{"formula": "Al3PAsSb", "sg": "Cm, no. 8", "xc": "HSE06 hybrid DFT", "computed E_g [eV]": 1.32}
{"formula": "AgHgBiF6", "sg": "P3, no. 143", "xc": "r2SCAN meta-GGA", "remark": "without LO-TO splitting", "highest phonon wavenumber at q = 0 (without LO–TO splitting) [cm^-1]": 393}
{"formula": "Ti2MnVPt4", "sg": "Cmmm, no. 65", "xc": "DFT (PBEsol)", "remark": "doubtful", "lowest zone-centre optic mode frequency (negative when imaginary) [cm^-1]": 96.88}
{"formula": "SrRu2S4O2", "sg": "C2", "case": "-2% biaxial strain in the (001) plane", "xc": "r2SCAN+SOC", "density of electronic states g(E) within roughly 0.2 eV on either side of the Fermi level [states/eV per atom]": 0.535, "E_strain [meV atom⁻¹]": 7.966, "⟨σ_∥⟩ (tension positive) [GPa]": -3.330}
{"formula": "Cu3O", "sg": "P-31m", "case": "at 3 GPa", "xc": "HISS", "remark": "doubtful", "computed E_g [eV]": 0.73}
{"formula": "Sr3ZnGa3Si2", "sg": "P-62m, no. 189", "xc": "DFT (PBEsol)", "lowest zone-centre optic mode frequency (negative when imaginary) [cm^-1]": 62.98}
{"formula": "PbSi5C6", "sg": "Pmm2, no. 25", "xc": "EV93", "remark": "doubtful", "orientationally averaged electronic relative permittivity ε_r,∞": 7.995, "long-wavelength refractive index n_∞ averaged over polarisation directions": 2.828}
{"formula": "HgAlTeI", "sg": "P3m1, no. 156", "xc": "WC", "computed E_g [eV]": 1.75}
{"formula": "MnGa4", "sg": "Im-3m", "case": "+1% biaxial strain in the (001) plane", "xc": "r2SCAN+rVV10", "density of electronic states g(E) within roughly 0.4 eV on either side of the Fermi level [states/eV per atom]": 0.246, "largest local spin magnetic moment μ_spin [μ_B]": 1.994, "E_strain [meV atom⁻¹]": 1.954, "⟨σ_∥⟩ (tension positive) [GPa]": 1.802, "measured": "unstrained MnGa4 (cubic PtHg4 type, Im-3m): ordered moment 0.8 μB (for Mn, 1.5 K, neutron powder diffraction)"}
{"formula": "ordered MgS0.25Se0.75", "sg": "Amm2, no. 38", "xc": "SevenNet-l3i5 (machine-learned potential)", "average volume per atom [Å³/atom]": 26.0}
{"formula": "PbSi3CGe3", "sg": "Pmm2, no. 25", "case": "(100) biaxial strain, ε = +3.6%", "xc": "DFT (PBEsol)", "density of electronic states g(E) within roughly 0.2 eV on either side of the Fermi level [states/eV per atom]": 0.057, "E_strain [meV atom⁻¹]": 27.64, "⟨σ_∥⟩ (tension positive) [GPa]": 5.631}
{"formula": "WRhNi4", "sg": "F-43m, no. 216", "xc": "r2SCAN meta-GGA", "density of electronic states g(E) within roughly 0.2 eV on either side of the Fermi level [states/eV per atom]": 0.987, "intraband plasma frequency ω_p (isotropic average) [eV]": 3.118, "bulk resistivity × MFP, directional mean [10⁻¹⁶ Ω m²]": 10.72}